Ti2W5 (Fmmm) (ε_[001] = +1.5%, uniaxial) was studied in EAM (force field), where its cell volume per atom equals 16 Å³ per atom. IrCoNi2Si4 (Pm) was studied in MACE-MPA-0 (machine-learned potential) (remark: without LO-TO splitting), where its top zone-centre optical mode equals 395 1/cm. Ga3AlAs4 (Pmm2) (ε_[100] = +3%, uniaxial) was studied in DFT (PBE), where its calculated direct band gap equals 0.325 eV. In the lab, Ga0.75Al0.25As (alloy, F-43m) shows a band gap of 1.81 eV (film, 300 K, direct, reflectivity). Within DFT (PBEsol), Hf2WMo2C5 (R-3m) (-1% isotropic strain within the (0001) plane) is found to have a density of states N(E) averaged over approximately E_F ± 0.2 eV of 0.457 states/eV per atom, an E_strain of 4.111 meV per atom and an average in-plane stress (σ_xx + σ_yy)/2 (tensile > 0) of -5.555 GPa. RuCoSnAl (P4mm) (-1% isotropic strain within the (001) plane) was studied in DFT (PBE), where its strain perpendicular to the (001) plane equals 0.797 %. Within AM05, LuNbO4 (P-4m2) (remark: doubtful) is found to have an electron effective mass m* of 0.59 m_0. Within DFT (PBEsol), KLaHfNbO6 (F-43m) (P = 4.5 GPa) is found to have an a of 8.033 angstrom, a mass density of 6.989 g/cc, a mean nearest-neighbour (NN) spacing of 2.158 angstrom, a minimum first-shell coordination distance d_min of Hf of 2.035 angstrom, a maximum first-shell bond length around hafnium of 2.035 angstrom and a relative volume variation of -2.233 %. Within DFT-LDA, Ca2TiMnO6 (P4/mmm) (remark: not the ground state) is found to have a formation energy per atom of -3.1 eV per atom. B-Nb2O5 (ε_[100] = -1.5%, uniaxial) was studied in DFT (PBEsol), where its maximum first-shell bond length around oxygen equals 2.217 angstrom and its average Poisson strain equals 0.467 %. Ruddlesden-Popper Sr2ZrO4 (I4/mmm) was studied in optB88-vdW, where its cell volume per atom equals 16 Å³ per atom. Within DFT (PBEsol), HfIn3N4 (Pm-3m) (lattice fixed to that of HfSc3N4) is found to have a lowest zone-center optical phonon frequency (negative if imaginary) of 128.3 1/cm. vacancy-ordered double perovskite K2PtBr6 (Fm-3m) (+1.5% biaxial strain in the (001) plane) was studied in DFT-LDA, where its calculated E_gap equals 0.7 eV. Within DFT (PBEsol), CsCl-type MnHg (Pm-3m) (remark: not the ground state) is found to have a density of states N(E) averaged over approximately E_F ± 0.2 eV of 0.926 states/eV per atom, a mean magnitude of the group velocity on the Fermi surface of 3.718 10⁵ m/s, a spin polarisation in the vicinity of the Fermi level of -63.05 % and a largest on-site spin moment of 3.634 μB. In the lab, MnHg (Pm-3m) shows an ordered moment of 3.7 μB (powder, for Mn, neutron diffraction). Within DFT (PBEsol), SnNaTeSe (R3m) (at 8 GPa) is found to have a cell volume per atom of 23 Å³ per atom. Within PBE+D3(BJ), 2H-TaS2 (P6_3/mmc) is found to have a density of states N(E) averaged over approximately E_F ± 0.2 eV of 0.752 states/eV per atom. Within DFT (PBEsol), tetragonal YOCl (P4/nmm) (-1.5% biaxial strain in the (001) plane) is found to have a lowest zone-center optical phonon frequency (negative if imaginary) of 110.4 1/cm, an average high-frequency dielectric constant of 4.420, a polarization-averaged long-wavelength refractive index of 2.102 and a n_e − n_o of -0.062. Within DFT (PBE), Ti7NiSi8 (Cm) is found to have a minimum first-shell coordination distance d_min of Si of 2.385 angstrom and a maximum first-shell bond length around silicon of 2.971 angstrom. Within SCAN, AlGaB2As4 (P-42m) (lattice fixed to that of AlGaB2P4) is found to have a calculated direct band gap of 0.709 eV. alpha-Ta5Si3 (I4/mcm) (-2% biaxial strain in the (110) plane) was studied in DFT (PBE), where its density of states N(E) averaged over approximately E_F ± 0.4 eV equals 0.366 states/eV per atom, its E_strain equals 17.75 meV per atom and its average in-plane stress (σ_xx + σ_yy)/2 (tensile > 0) equals -9.135 GPa. Within DFT (PBEsol), TaAs (I4_1md) (-0.5% isotropic strain within the (001) plane) is found to have a strain perpendicular to the (001) plane of 0.573 %. NbMo3 (Cmmm) (-2% uniaxial strain along [010]) was studied in optB88-vdW, where its cell volume per atom equals 16 Å³ per atom. HfWN2 (P-6m2) (+2.25% [0001]/[11-20] shear strain) was studied in DFT (PBE), where its calculated E_gap equals 0.0 eV. Sr2ZrRuO6 (C2/m) was studied in MACE-MPA-0 (machine-learned potential), where its G_VRH equals 54.26 GPa, its Young's modulus (Voigt–Reuss–Hill average) equals 145.7 GPa, its Poisson's ratio from the Hill-averaged bulk and shear moduli equals 0.342, its longitudinal sound speed in the polycrystalline material equals 6.293 km/s, its transverse wave speed c_T in a polycrystalline solid equals 3.083 km/s and its θ_D^el equals 433.1 K. Within MACE-MPA-0 (machine-learned potential), SnGe2 (P6/mmm) is found to have a G_VRH of 7.43 GPa, a Young's modulus (Voigt–Reuss–Hill average) of 21.39 GPa and a relative total energy (P3m1 phase taken as zero) of 203.6 meV per atom. Within DFT (PBE), rhombohedral BaTiO3 (remark: without LO-TO splitting) is found to have a top zone-centre optical mode of 534 1/cm. Measurements on BaTiO3 (R3m) find a highest zone-centre phonon of 522 cm⁻¹ (single crystal, Raman scattering). Within revPBE+D3(BJ), AlB3N4 (Imm2) (at 2 GPa) is found to have an electron effective mass m* of 0.55 m_0. Within PET-OMat-S (machine-learned potential), Sn5Si3C4 (Pm) is found to have a cell volume per atom of 19 Å³ per atom. Within rigid-ion Morse (force field), Li2CaSiO4 (P3_121) is found to have a second-order elastic constant C44 of 55.71 GPa, a Poisson's ratio from the Hill-averaged bulk and shear moduli of 0.338, a longitudinal sound speed in the polycrystalline material of 7.265 km/s, a transverse wave speed c_T in a polycrystalline solid of 3.594 km/s and a θ_D^el of 538.2 K. Within r2SCAN meta-GGA, a sheet of Bi2SSeTe (+1.5% biaxial strain in its plane) (remark: doubtful) is found to have an ionization energy of 6.3 eV. Within rigid-ion Morse (force field), ZrTi3O8 (P-4m2) (+1.2% isotropic strain within the (001) plane) is found to have a cell volume per atom of 12 Å³ per atom. Within DFT (PBEsol), RbLaHf2O6 (P4/mmm) is found to have a formation energy per atom of -3.3 eV per atom. Within MACE-MPA-0 (machine-learned potential), Ga2Al2Sb3As (R3m) is found to have a bulk modulus B_0 of 52 GPa.